First-principles data

DFT (r2SCAN) gives TiV₂Ir (space group F-43m, no. 216) a theoretical band gap of 0.00 eV.
hybrid DFT (HSE06) predicts that YAlI₄ (space group C2/m, no. 12) has a theoretical band gap of 1.18 eV.
HISS predicts that RhGa₂ (space group I4/mcm, no. 140) (remark: doubtful) has a theoretical band gap of 0.00 eV.
DFT-LDA predicts that rhombohedral perovskite BiAlO₃ has a theoretical band gap of 2.88 eV.
HSE06+D3 predicts that AlSeCl (space group P-1, no. 2) has a theoretical band gap of 4.44 eV.
RS-DDH gives Al₃PAs₂ (space group I-4m2, no. 119) a theoretical band gap of 2.08 eV.
DSH predicts that FeO₄ (space group I-42m, no. 121) (pressurized to 6 GPa) has a theoretical band gap of 1.88 eV.
DFT (PBEsol) gives In2SnI4 (space group C2/m) (at 0.5 GPa) a theoretical band gap of 0.59 eV.
optB88-vdW gives magnesium metastannate (space group P2₁/m, no. 11) a theoretical band gap of 1.90 eV. Measurements on MgSnO3 (phase not stated) find an optical gap of 3.38 eV (film, direct allowed, spray-deposited from 1:1 Mg:Sn solution, annealed at 500 C, Tauc plot).
vdW-DF predicts that Cd2Zn2Se3Te (space group C2) has a theoretical band gap of 0.62 eV.
HISS+SOC gives Sr2LaYAg2Se6 (space group Cm) a theoretical band gap of 1.78 eV.
hybrid DFT (HSE06) predicts that ordered CsCuS₀.₅Se₀.₅ (space group Amm2, no. 38) has a theoretical band gap of 2.68 eV.
hybrid DFT (HSE06) predicts that ordered Ta₀.₅Nb₀.₅As₀.₅P₀.₅ (space group Imm2, no. 44) has a theoretical band gap of 0.00 eV.
hybrid DFT (HSE06) predicts that ordered Ta₀.₇₅Nb₀.₂₅AsP (space group P1, no. 1) has a theoretical band gap of 0.00 eV.
hybrid DFT (HSE06) predicts that PtZnSi (space group P4/nmm, no. 129) has a theoretical band gap of 0.00 eV.
HISS gives CsMgSbBr₆ (space group P312, no. 149) a theoretical band gap of 4.12 eV.
hybrid DFT (HSE06) predicts that K4SiCN4 (space group C2/m) has a theoretical band gap of 2.39 eV.
DD-RSH-CAM predicts that BaAlGaB₂O₇ (space group R3, no. 146) (+1.2% axial strain in the [11-20] direction) has a theoretical band gap of 8.87 eV.
hybrid DFT (HSE06) gives ordered SrSe₀.₅Te₀.₅ (space group R3m, no. 160) a theoretical band gap of 2.60 eV.
GW (G0W0 from HSE06) predicts that silver aluminium selenide (space group P3m1, no. 156) has a theoretical band gap of 2.21 eV. When AgAlSe2 (I-42d) is measured, the band gap is 2.7 eV (powder, diffuse reflectance).
PBE0-1/3 gives cubic magnesium peroxide a theoretical band gap of 8.15 eV. When MgO2 (Pa-3) is measured, the optical gap is 4.41 eV (nanostructure, UV-Vis absorption).
MS0 predicts that SrAuCuSi₂ (space group I-4m2, no. 119) (+1.6% strain along the [001] axis, no transverse cell relaxation) has a theoretical band gap of 0.00 eV.
DD-RSH-CAM gives LuTaO4 (space group P2/c) (+1.6% uniaxial strain along [010]) (remark: doubtful: the step to a band edge, which was taken from another method's bands, may not hold here) a theoretical band gap of 7.31 eV.
DFT-LDA gives Ni₄AuIn₃ (space group P4/mmm, no. 123) a theoretical band gap of 0.00 eV.